InThO [P4/nmm] / DFT-r2SCAN / density: 9.14 g/cm³ / energy above competing phases: 164 meV/atom / cohesive energy: 5.90 eV/atom / states at Fermi level: 0.37 per eV per atom
AgZnAl [Amm2] / DFT-r2SCAN / volume: 15.7 Å³ per atom
β-NaFeO2-type CdGeN2 / DFT-HSE06 / theoretical band gap: 2.30 eV
SrZnSe2 [P-4m2] / r²SCAN+rVV10, without spin-orbit coupling, at 300 K / density-of-states mass of the electrons: 0.21 mₑ / density-of-states mass of the holes: 2.69 mₑ
GaAl2P3 [Cc] / DFT-HSE06 / complexity factor of the holes in HSE06: 2.9 / hole mass in HSE06, in the lightest direction: 0.60 mₑ / hole mass in HSE06, in the heaviest direction: 0.63 mₑ / least vertical distance from the holes' band to the next, near its edge, in HSE06: 0.00 eV / assured complexity factor of the holes in HSE06: 2.9 / assured density-of-states mass of the holes in HSE06: 1.25 mₑ
(10-10)-oriented ZnTi4N3 surface [P6_3/mmc] / DFT-r2SCAN / work function: 3.16 eV
Ru15InB24 [P3m1], compare: mixture / PBEsol against the same mixture relaxed again / energy in PBEsol above the mixture of its competing phases: 107 meV per atom
orthorhombic-I ZrO2 [Pbca] / DFT-HSE06 / theoretical least direct gap: 5.52 eV / theoretical band gap with spin-orbit coupling: 5.38 eV [observed: ZrO2 (monoclinic, P21/c): smallest direct gap = 5.3 eV (electron energy loss spectroscopy); ZrO2 (phase not stated): band gap = 5.8 eV]
Ti2MoPd [P4/mmm] / r²SCAN+rVV10 / net magnetic moment: 0.00 μB per atom
alpha-BiTaO4 / DFT-r2SCAN / volume: 13.9 Å³ per atom [observed: volume = 13.72 Å³/atom (diffraction)]
Ba6Sc2Ga4O15 [Cc] / DFT-r2SCAN / electronic permittivity by r2SCAN: 3.91
Al35GeAs18P18 [Pm] / r²SCANh / density: 3.13 g/cm³ / energy above competing phases: 25 meV/atom
Sr2Pd2In [C2/c] / r²SCAN+rVV10 / volume: 25.2 Å³ per atom [observed: volume = 25.54 Å³/atom (diffraction)]
Ag3PTe4 [Pmn2_1] / G0W0 from r²SCAN / theoretical band gap by G0W0: 0.52 eV
AgCdAlTe3 [P-4] / r²SCAN+rVV10 / density: 5.52 g/cm³ / energy above competing phases: 10 meV/atom / cohesive energy: 3.05 eV/atom
Sr8Pa3RuF44 [P1] / DFT-r2SCAN (remark: the magnetic order is undecided) / net magnetic moment: 0.05 μB per atom